Simulation summary

With MACE-MPA-0 (machine-learned potential), we obtain for Cu2 O2 S2 Sr2 Zn1 (I4/mmm, tetragonal) an average volume per atom of 16.4 Å³/atom.
With LAK, we obtain for In1 Lu1 O8 P2 (I-4m2, tetragonal) an average volume per atom of 11.4 Å³/atom.
Calculations on Rb2KPdCl5F (Cm) with DFT-HSE06 yield an average volume per atom of 28.0 Å³/atom.
With DFT (LDA), we obtain for 1T-PtS2 (P-3m1) (at 1.5 GPa) (remark: doubtful: it relaxed to a cell whose proportions differ from the given one's by over 8%) an average volume per atom of 16.3 Å³/atom. As measured, PtS2 (P-3m1) at ambient pressure has a volume of 18.26 Å³/atom (diffraction).
Calculations on Rb2SnF2Cl4 (C2/m) with DFT-PBEsol yield an average volume per atom of 26.6 Å³/atom.
With DFT-r2SCAN, we obtain for Al1 Ga1 I8 Li2 (C2, monoclinic) (uniaxial [001] strain of -1.5%) an average volume per atom of 41.0 Å³/atom.
With DFT-HSE06, we obtain for calcite CaCO3 (R-3c, rhombohedral) an average volume per atom of 12.4 Å³/atom. In the lab, it shows a volume of 12.26 Å³/atom (diffraction).
Calculations on ZrSnBr8 (P2) with r²SCAN+D3(BJ) yield an average volume per atom of 32.5 Å³/atom.
Calculations on Zr4P2SeS3 (Pm) with r²SCAN+D3(BJ) yield an average volume per atom of 21.2 Å³/atom.
Calculations on Ag3 Te4 V1 (P-43m, cubic) ((110)-plane biaxial strain: -2%) with DFT-r2SCAN yield an average volume per atom of 32.2 Å³/atom.
With DFT-PBEsol, we obtain for C2 Cu1 Na1 (P4/mmm, tetragonal) ((110)-plane biaxial strain: +2%) an average volume per atom of 17.5 Å³/atom.
Calculations on C1 N2 Nb2 Ta1 (Amm2, orthorhombic) with DFT-r2SCAN yield an average volume per atom of 11.0 Å³/atom.
With r²SCAN+SOC, we obtain for ordered TaSi0.5Ge0.5 (P2/m, monoclinic) an average volume per atom of 16.1 Å³/atom.
With PBEsol0+SOC, we obtain for Pb3 S4 Sn1 (R-3m, rhombohedral) an average volume per atom of 25.0 Å³/atom.
With DFT-HSE06, we obtain for Fe3Co2Ni (P2/m) (remark: doubtful: the cell isn't fully relaxed) an average volume per atom of 12.0 Å³/atom.
Calculations on B1 Ni6 Y2 (Fm-3m, cubic) with vdW-DF2 yield an average volume per atom of 14.4 Å³/atom.